Calculated properties

crystal	space group	system	method	result	measured
trigonal Sr3NbSn2O9	P-3m1	using the Ba3NbSn2O9 cell parameters	r²SCAN	density of electronic states g(E) within roughly 0.4 eV on either side of the Fermi level 0.310 states/eV per atom	-
orthorhombic YInO3	Pnma	-1.5% (001) biaxial strain	r2SCAN+D3(BJ)-ATM	volume 12.6 Å^3/atom	unstrained YInO3 (P63cm): volume 13.86 Å³/atom (diffraction)
monoclinic Tl2PbI4	C2/m	-	AM05	enthalpy of formation -0.82 eV per atom	-
trigonal PtZr2S3Se3	P3m1	-	SCAN+rVV10	volume 22.8 Å^3/atom	-